crystal  symmetry  functional  remark  result  experiment
ScPO4  Cmcm  DFT (r2SCAN)  -  Hill shear modulus 65.43 GPa; Hill-averaged Young's modulus 161.8 GPa; νH 0.237; polycrystalline longitudinal elastic wave velocity vl 7.605 km s⁻¹; transverse sound velocity vt of the polycrystalline aggregate 4.466 km s⁻¹  -
Hf2V2SiGe  Cmmm  DFT (PBEsol)  -  formation energy -0.72 eV atom⁻¹  -
HfSi₅N₈  I4̄  vdW-DF3-opt2  doubtful  hole eff. mass (directional harmonic avg.) 2.071 mₑ  -
C₂HgN₂  I4̄2d  r2SCAN+D3(BJ)  -  V/N 20.0 A^3/atom  volume = 20.90 Å³/atom (diffraction)